Q: What does GLLB-SC give for cubic BTO [Pm-3m] (biaxial ε∥ = -4.5%, (110) plane)?
A: The computed smallest direct gap is 3.370 eV.
In the lab, unstrained BaTiO3 (Pm-3m) shows a band gap of 3.41 eV (thermal gap from high-temperature equilibrium conductivity (above 600 C), conductivity minimum vs PO2).

Q: What does SevenNet-l3i5 (machine-learned potential) give for CoNi3Ge2Si2 [Pm] (+0.5% biaxial strain in the (001) plane)?
A: The energy relative to the unstrained cell is 0.320 meV/atom and the mean in-plane stress, positive in tension is 0.802 GPa.

Task: estimate the PBE result for SnO2 (tin dioxide) [P6_222] (at 4 GPa) (remark: doubtful).
Answer: hole mass (harmonic mean over directions) 7.855 m_e

Task: estimate the PBEsol result for W2Ti2Si3Ge [Pmm2] (biaxial ε∥ = +2%, (010) plane).
Answer: lattice constant a 3.102 Å, lattice constant b 7.900 Å, lattice constant c 4.876 Å, density 8.620 g/cm³, mean distance to the nearest neighbour 2.599 Å and shortest distance from Ti to its first shell of neighbours 2.599 Å

Task: estimate the PBE+D3(BJ) result for CuBiBr2I2 [P2/m] (at 3 GPa).
Answer: volume 29 Å³/atom

Task: estimate the SCC-DFTB (tight binding) result for Ag [Fm-3m] (+1% uniaxial strain along [001]).
Answer: density of states within about 0.2 eV of the Fermi level 0.337 states/eV per atom, mean Fermi velocity 11.66 10⁵ m/s, energy relative to the unstrained cell 0.061 meV/atom and uniaxial stress, positive in tension 0.159 GPa

Q: What does PBEsol give for GaAl6N7 [R3m] (-3% biaxial strain in the (0001) plane)?
A: The hole mass (harmonic mean over directions) is 0.703 m_e, the energy relative to the unstrained cell is 31.08 meV/atom and the mean in-plane stress, positive in tension is -16.25 GPa.

Q: What does MS2 give for rock-salt CoO [Fm-3m] (remark: not the ground state; doubtful: it includes the strain energy of another functional's geometry)?
A: The energy of formation is -0.7 eV/atom.
Experimentally, CoO (Fm-3m) has a formation enthalpy of -238.9 kJ/mol, or -1.238 eV/atom (cubic, 298 K).

Task: estimate the HSE03 result for AgCrSe2 (silver chromium diselenide) [R3m] (AFM, alternating (0001) planes).
Answer: net moment 0.0 μB/atom
Experiment gives AgCrSe2 (hexagonal delafossite-type, polar R3m) a saturation moment per atom of 0.7 μB (single crystal, in a saturating field, pulsed-field magnetization).

Task: estimate the PET-MAD-S 1.6 (machine-learned potential) result for InAl2P2As [Imm2].
Answer: bulk modulus 71 GPa

Q: What does PBEsol give for ZrNbCN [P4/mmm] (under uniaxial strain of -1% in the [001] direction)?
A: The lattice constant a is 3.209 Å, the lattice constant c is 4.432 Å, the density is 7.644 g/cm³, the mean distance to the nearest neighbour is 2.216 Å, the shortest distance from Nb to its first shell of neighbours is 2.216 Å and the longest distance from Nb to its first shell of neighbours is 2.269 Å.

Task: estimate the r2SCAN result for W2SSe3 [P3m1] (under uniaxial strain of -1.5% in the [1-100] direction).
Answer: computed band gap 0.9 eV

Task: estimate the optB88-vdW result for YScInN3 [P3m1].
Answer: volume 13 Å³/atom

Task: estimate the PBE+U result for NaCaNi2F7 [Imma].
Answer: largest spin moment on one atom 1.840 μB

Task: estimate the SevenNet-0 (machine-learned potential) result for YVCoCu [Amm2] (remark: without LO-TO splitting).
Answer: top optical phonon 241 cm-1

Task: estimate the LDA result for RuNi2Si6 [I4/mmm].
Answer: density of states within about 0.2 eV of the Fermi level 0.273 states/eV per atom

Task: estimate the LDA result for Ni3O2 [R-3m].
Answer: density of states within about 0.2 eV of the Fermi level 0.782 states/eV per atom

Task: estimate the PBEsol result for TiTaGe2Si2 [C2].
Answer: density of states within about 0.2 eV of the Fermi level 0.283 states/eV per atom

Task: estimate the MACE-MPA-0 (machine-learned potential) result for La2YLuO6 [Pm].
Answer: energy of formation -3.6 eV/atom

Task: estimate the MACE-MPA-0 (machine-learned potential) result for Pd2Ni2GeSi3 [Pm] (-0.75% biaxial strain in the (001) plane).
Answer: energy relative to the unstrained cell 0.953 meV/atom and mean in-plane stress, positive in tension -1.490 GPa

Q: What does LDA give for NiAs-type chromium antimonide (FM)?
A: The net moment is 1.2 μB/atom.

Q: What does PBEsol give for NaYSeTe [R3m]?
A: The hole mass (harmonic mean over directions) is 0.364 m_e.

Task: estimate the HSE06 result for Ni2P2S3Se3 [R3].
Answer: computed band gap 2.5 eV

Q: What does PBE give for SrAl4 [I4/mmm] (under uniaxial strain of -3% in the [001] direction) (remark: without LO-TO splitting)?
A: The top optical phonon is 381 cm-1.

Task: estimate the GFN1-xTB (tight binding) result for WZ aluminum arsenide.
Answer: volume 22 Å³/atom
In experiments on AlAs (F-43m), the volume is 22.67 Å³/atom (diffraction).

Q: What does PBE+D3(BJ) give for Bi2Sb2Se3Te3 [Cm] (remark: doubtful: the gap is so narrow that the bands may be crossed or inverted)?
A: The computed smallest direct gap is 0.182 eV.

Q: What does PBE give for V4CP2 [P-62m] (-3% uniaxial strain along [11-20])?
A: The mean transverse strain is 0.883 %.

Q: What does PW91 give for Rb2PtC2 [P-3m1] (lattice fixed to that of K2PtC2) (remark: doubtful)?
A: The hole mass (harmonic mean over directions) is 0.359 m_e.

Task: estimate the PBEsol result for K3TaNb2O9 [Amm2] ((100)-plane biaxial strain: +4.5%, cell clamped out of plane).
Answer: energy relative to the unstrained cell 33.77 meV/atom and mean in-plane stress, positive in tension 7.721 GPa

Q: What does PBE give for K2PdC2 [P-3m1] (remark: without LO-TO splitting)?
A: The top optical phonon is 1836 cm-1.
In the lab, it shows a highest zone-centre phonon of 1850 cm⁻¹ (powder, Raman).

Q: What does LDA give for K3BrI2 [P4/mmm]?
A: The mean electron mass is 0.29 m_e.

Task: estimate the PET-MAD-S 1.6 (machine-learned potential) result for TaHfPt2Te8 [P2/m] (remark: doubtful: it relaxed to a cell whose proportions differ from the given one's by over 8%; without LO-TO splitting).
Answer: top optical phonon 170 cm-1